r²SCAN predicts that a (1 1 0)-oriented surface of Ni-Cu-Al compound NiCuAl2 (P4/mmm, tetragonal) (slab thickness = 4.1 Å) has a DOS within ~0.2 eV of EF of 0.340 states/eV per atom.
HSE06@PBE gives a sheet of Janus SnSSe (P3m1) (2 layers) a calculated bandgap energy of 1.50 eV. When SnSSe (alloy, P-3m1) is measured, the band gap is 1.59 eV (nanostructure, diffuse reflectance).
HSE06@PBE gives a sheet of hafnium tin selenide HfSn2Se6 (C2/m, monoclinic) (number of layers: 1) an E_vac − E_VBM of 6.30 eV.
PET-OMat-S (machine-learned potential) predicts that Cu4Ag2GaSn (Amm2) has a formation energy from the elements of 0.01 eV per atom.